First-principles data

| Crystal | Symmetry | Case | Method | Remark | Result | expt. |
|---|---|---|---|---|---|---|
| Ti₃TaC₄ | P4̄3m | - | PET-OMat-S (machine-learned potential) | - | Voigt–Reuss–Hill shear modulus 54.51 GPa; E_VRH 147.5 GPa; elastic stiffness coefficient c11 217.9 GPa; elastic stiffness coefficient c12 142.1 GPa; elastic stiffness coefficient c44 69.54 GPa | - |
| titanium(III) oxide chloride | - | two-dimensional (2D) nanosheet, -2.4% biaxial strain in its plane | MACE-MPA-0 (machine-learned potential) | - | ΔE vs. the undeformed cell 9.305 meV atom⁻¹; average in-plane stress σ2D (+ tensile, − compressive) -2.844 N/m | - |
| ordered Ga₀.₆₂₅Al₀.₃₇₅N | Cm | +1.5% uniaxial strain along [001], other dimensions held | GLLB-SC | - | harmonic average of the effective mass of holes over crystal directions 0.553 mₑ | - |
| Al₂Ga₃InAs₆ | Cm | - | PBEsol | - | formation energy -0.3 eV/atom | - |
| TiTaCAl | R3m | - | PBE | - | ρ_calc 7.761 g cm⁻³; average nearest-neighbor distance 2.325 angstrom; a-axis length 3.067 angstrom; cell length c 21.10 angstrom; mean bond length between the Al site and its 12 nearest neighbours 2.988 angstrom | - |
| Fe₂Cs₃O₄ | Cmcm | - | PBE+U | - | V/N 22 Å3/atom | - |
| Pb₂Mo | P6₂22 | - | PBEsol | - | V/N 21 Å3/atom | - |
| MnCrTe₂ | Pmma | started as Pmc21 | PBEsol | - | N(E) within ~0.2 eV of EF 0.659 states/eV per atom; spin polarization near the Fermi level -9.10 %; largest local spin magnetic moment μ_spin 3.532 μ_B; ΔE relative to Pmma 0.000 meV atom⁻¹ | - |
| Cu₃Ba₂LuO₆ | P4/mmm | +2% biaxial strain in the (110) plane, other dimensions held | r2SCAN | - | N(E) within ~0.4 eV of EF 0.425 states/eV per atom; ΔE vs. the undeformed cell 8.168 meV atom⁻¹; average in-plane stress (tensile positive) 4.128 GPa | - |
| ZnMg₂CdS₃Se | Cm | - | GW (G0W0 from PBE) | - | computed energy band gap 3.2 eV | - |
| B2 TiRu | Pm-3m | -1.2% uniaxial strain along [110] | PW91 | without LO-TO splitting | top zone-centre optical mode 222 1/cm | - |
| CuTaS₂ | P6₃mc | - | r2SCAN | - | computed energy band gap 0.0 eV | - |
| ordered Hf₀.₅Zr₀.₅ | P6̄m2 | at 3 GPa | TPSS | - | N(E) within ~0.2 eV of EF 0.858 states/eV per atom; mean Fermi speed 3.156 10⁵ m/s | - |
| TiCa₂SiO₆ | P4/mmm | - | rigid-ion Morse (force field) | - | elastic stiffness coefficient c44 150.1 GPa; isotropic Poisson ratio (VRH) 0.264; longitudinal acoustic velocity (polycrystalline average) 9.353 km/s; polycrystalline transverse sound velocity 5.298 km/s; ΘD (elastic) 800.1 K | - |
| AlCu₂Pt | P2/m | - | EAM (force field) | doubtful: it relaxed to a cell whose proportions differ from the given one's by over 8% | Voigt–Reuss–Hill shear modulus 35.02 GPa; E_VRH 96.16 GPa; isotropic Poisson ratio (VRH) 0.373; longitudinal acoustic velocity (polycrystalline average) 3.952 km/s; polycrystalline transverse sound velocity 1.779 km/s; ΘD (elastic) 253.4 K | - |
| NiTb₅Sb₉ | P4/n | - | PBE | - | formation energy -0.7 eV/atom | - |
| AlInGaN₃ | Imm2 | - | LDA | - | harmonic average of the effective mass of holes over crystal directions 0.546 mₑ | - |
| SnSi3O8 | P3m1 | - | LDA | doubtful: it includes the strain energy of another functional's geometry | formation energy -2.6 eV/atom | - |
| SnZnO₂ | Pm | at 4 GPa | PBE | - | V/N 15 Å3/atom | - |
| wurtzite AlAs | P63mc | - | r2SCAN+D4 | - | V/N 23 Å3/atom | AlAs (F-43m): volume 22.67 Å³/atom (diffraction) |
| SiWO₅ | I4mm | at 9 GPa | HSE06 | - | computed energy band gap 3.2 eV | - |
| PtMg | R3̄m | - | PBE | - | computed energy band gap 0.0 eV | - |
| Ga₂Fe₃Mo₃C₂ | P4̄m2 | - | RPBE | doubtful: it includes the strain energy of another functional's geometry | formation energy 0.0 eV/atom | - |
| copper monobromide | - | two-dimensional (2D) nanosheet | LDA | - | ionization potential 5.5 eV | - |